First-principles data

At the r²SCAN+SOC level, rhombohedral In2C3N6 (R32, #155) shows an effective mass of electrons of 1.24 mₑ.
According to r²SCAN+rVV10, NbMo3S2Se6 (P3m1) has a DOS near EF (about ±0.4 eV) of 0.207 states/eV per atom.
At the DFT (LDA) level, Ga2At3 (I41/amd) (-1.5% biaxial strain in the (110) plane) shows a lowest zone-center optical phonon frequency (negative if imaginary) of -35.42 cm-1.
At the DFT-PBEsol level, orthorhombic Zr3Li (Pmmn, #59) shows a DOS near EF (about ±0.2 eV) of 1.048 states/eV per atom, a shear modulus (VRH average) of 28.52 GPa, a Young's modulus (Voigt–Reuss–Hill average) of 75.75 GPa, a ν_VRH of 0.328, a speed of sound (longitudinal, polycrystalline) of 4.443 km/s and a transverse acoustic velocity vT in polycrystalline form of 2.248 km/s.
At the DFT-r2SCAN level, monoclinic SnMg3SrN4 (Cm, #8) (+2.25% biaxial (001) strain at constant perpendicular cell length) shows a lowest zone-center optical phonon frequency (negative if imaginary) of 51.88 cm-1.
According to optPBE-vdW, tetragonal Cu4Ni (I4/m, #87) has an atomic volume of 11.9 Å³/atom.
In the lab, SrO (Fm-3m) shows a thermal conductivity of 5 W/(m K) (cubic, 293 K). According to DFT-PBEsol, rock-salt SrO has a directionally averaged lattice thermal conductivity κL at 300 K of 12.17 W m⁻¹ K⁻¹ and an isotropic average of the lattice thermal conductivity tensor at 300 K in the absence of isotopic disorder of 12.21 W m⁻¹ K⁻¹.
According to DFT-PBEsol, tetragonal SnMgSi2Sb4 (I-4, #82) has a density of 4.881 g/cm³, a mean nearest-neighbor separation of 2.661 Å, an a-axis length of 6.952 Å, a c-axis length of 9.660 Å and a mean Sn-site bond distance (CN = 4) of 2.980 Å.
At the DFT-PBEsol level, cubic InPtMg (F-43m, #216) shows an atomic volume of 20.8 Å³/atom.
At the r²SCAN+D3(BJ) level, rhombohedral MoTiS4 (R3m, #160) shows a DOS near EF (about ±0.2 eV) of 0.287 states/eV per atom.
According to DFT-HSE06, tetragonal Pd2CaAs4 (I4/mmm, #139) has an atomic volume of 22.5 Å³/atom.
In experiments on GeO2 (amorphous, vitreous), the density is 3.637 g/cm³ (298 K). At the DFT-HSE06 level, orthorhombic GeO2 (Ima2, #46) shows a density of 2.930 g/cm³, a mean nearest-neighbor separation of 1.733 Å, an a-axis length of 10.84 Å, a c-axis length of 5.165 Å and a mean Ge-site bond distance (CN = 4) of 1.739 Å.
According to DFT-r2SCAN, orthorhombic Ir2Fe3Cr3N2 (Fmmm, #69) (remark: doubtful: the run may have ended in a false, metastable or unconverged electronic or spin state) has a magnetic moment of 1.75 μB per atom.
According to DFT-PBEsol, trigonal Hg3Cd3Se5Te (P3m1, #156) (-0.5% (10-10) biaxial strain) has an atomic volume of 29.3 Å³/atom.
According to vdW-DF-cx, trigonal Hf2CN4 (P-3m1, #164) (-2% [0001] uniaxial strain) has an atomic volume of 12.1 Å³/atom.
At the DFT-r2SCAN level, rhombohedral AlV3Nb2 (R-3m, #166) (-1.2% (11-20) biaxial strain) shows an out-of-plane strain normal to (11-20) of 1.296 %.
In experiments on InAgSe2 (I-42d), the thermal conductivity is 0.99 W/(m K) (polycrystal, 300 K) and the thermal conductivity is 3 W/(m K) (298 K). At the DFT-PBEsol level, chalcopyrite InAgSe2 shows a lowest zone-center optical phonon frequency (negative if imaginary) of 26.02 cm-1, a directionally averaged lattice thermal conductivity κL at 300 K of 1.422 W m⁻¹ K⁻¹, a basal-plane (⊥ c) lattice thermal conductivity at T = 300 K of 1.451 W m⁻¹ K⁻¹, a phonon thermal conductivity along the c-axis at 300 K of 1.363 W m⁻¹ K⁻¹ and an isotropic average of the lattice thermal conductivity tensor at 300 K in the absence of isotopic disorder of 1.426 W m⁻¹ K⁻¹.
At the DFT-PBEsol level, orthorhombic ordered Zn0.75Cd0.25O (Pmmm, #47) shows an incompressibility of 173 GPa.
According to DFT-r2SCAN, tetragonal CuNiY2C (P4/mmm, #123) has a DOS near EF (about ±0.2 eV) of 0.582 states/eV per atom, a directionally averaged bare plasma frequency of 4.454 eV, a Drude ħω_p (ab-plane component) of 3.819 eV, an intraband plasma frequency ωp (E ∥ c) of 5.509 eV, a ρ × λ (directional average) of 12.16 10⁻¹⁶ Ω m² and a basal-plane resistivity scaling figure of merit (ρ0λ) of 16.98 10⁻¹⁶ Ω m².
At the AM05 level, tetragonal ZnAgPd2 (P4/mmm, #123) shows a formation energy from the elements of -0.35 eV atom⁻¹.
At the DFT-r2SCAN level, monoclinic Al2B4As3P3 (Cm, #8) shows an atomic volume of 15.5 Å³/atom.
At the DFT-HSE06 level, cubic InRh2Ti (Fm-3m, #225) shows a DOS near EF (about ±0.2 eV) of 0.608 states/eV per atom and a ⟨vF⟩ of 3.732 10⁵ m/s.
At the SG4 level, triclinic Ga (P-1, #2) shows a DOS near EF (about ±0.4 eV) of 0.364 states/eV per atom.
According to r²SCAN+rVV10, orthorhombic Co4IrNi3 (C222, #21) has an atomic volume of 11.1 Å³/atom.